W4CuSi7 [P4mm] / r2SCAN / theoretical energy gap: 0.00 eV
LiIn5Se4S4 [F-43m] / HSE06 with spin-orbit coupling / theoretical energy gap: 1.22 eV
orthorhombic LiAgAu2Ti2O6 [Ama2] / HSE06 / theoretical energy gap: 1.97 eV
CoMn4N4 [I4/m] / r2SCAN / theoretical energy gap: 0.00 eV
triclinic Ag15B16BrO32 [P1] / r2SCANh / theoretical energy gap: 2.58 eV
Mo2SeS3 [P3m1] / vdW-DF3-opt2 / theoretical energy gap: 0.74 eV; vs experimental value: Mo2SeS3 (alloy, P63/mmc): optical gap = 1.79 eV (1 layer, photoluminescence)
wakefieldite (YVO4) / PBE0 / theoretical energy gap: 5.36 eV; vs experimental value: band gap = 3.7 eV (host lattice of activated phosphor)
BaNb2WO6 [P-62m] / G0W0 with spin-orbit coupling / theoretical energy gap: 2.34 eV
orthorhombic YScTiO5 [Pnma] / HSE06 / theoretical energy gap: 5.17 eV
cubic Sc4C3 [I-43d] / HSE06 / theoretical energy gap: 1.01 eV
Ca3GeS4 [Pmmn] / HSE06 / theoretical energy gap: 2.95 eV
trigonal Tl10Sr12O17 [P-3m1] / HSE06 / theoretical energy gap: 2.82 eV
orthorhombic W2SiB2 [Pmmn] / r2SCAN / theoretical energy gap: 0.00 eV
triclinic GdHf6TaO16 [P1] / HSE06 / theoretical energy gap: 5.24 eV
rhombohedral BaCa7Cd2O10 [R-3m] / HSE06 / theoretical energy gap: 3.90 eV
monoclinic Tl3CdBr2Cl3 [C2/m] / DD-r2SCANH with spin-orbit coupling / theoretical energy gap: 3.32 eV
tetragonal AgAlHfSe4 [P4_122] / HSE06 / theoretical energy gap: 1.32 eV
MgGa2I8 [C2/m] / HSE06 / theoretical energy gap: 2.78 eV
HgCdIn6Ge6Sb2O28 [P1] / HSE06 / theoretical energy gap: 2.83 eV
orthorhombic CaMgHf2O6 [Pmc2_1] / HSE06 / theoretical energy gap: 6.31 eV
calcium ferrite-type SrIn2O4 / HSE06 / theoretical energy gap: 3.51 eV; vs experimental value: band gap = 3.67 eV (orthorhombic, powder, diffuse reflectance)
hexagonal BeZn3 [P6_3/mmc] / r2SCAN+rVV10 / theoretical energy gap: 0.00 eV
tetragonal Tl2ZnSnS4 [I-42m] / HSE06 / theoretical energy gap: 1.36 eV
triclinic AgInGa14O24 [P1] / r2SCANh / theoretical energy gap: 1.45 eV
rhombohedral K28H26O [R3m] / GW (G0W0 from r2SCAN) / theoretical energy gap: 5.06 eV
SrTa2Sb2O9 [R32] / HSE06 / theoretical energy gap: 4.12 eV
tetragonal Ba3SiTeSe4 [I4/mcm] / HSE06 with spin-orbit coupling / theoretical energy gap: 2.17 eV
SrAcMgAsO6 [P4/nmm] / HSE06 / theoretical energy gap: 4.74 eV
L21 Ni2TiGa / r2SCAN / theoretical energy gap: 0.00 eV
monoclinic MgZn4O5 [P2_1] / r2SCAN+rVV10 / theoretical energy gap: 1.75 eV; vs experimental value: Mg0.2Zn0.8O (wurtzite, P63mc): band gap = 3.58 eV (film, 300 K, UV-Vis transmittance and reflectance)
dehydroxylated pyrophyllite (Al2Si4O11) [P-1] / HSE06 / theoretical energy gap: 6.13 eV
tetragonal KLiAgSbS4 [I-4] / an optimally tuned hybrid with spin-orbit coupling / theoretical energy gap: 3.00 eV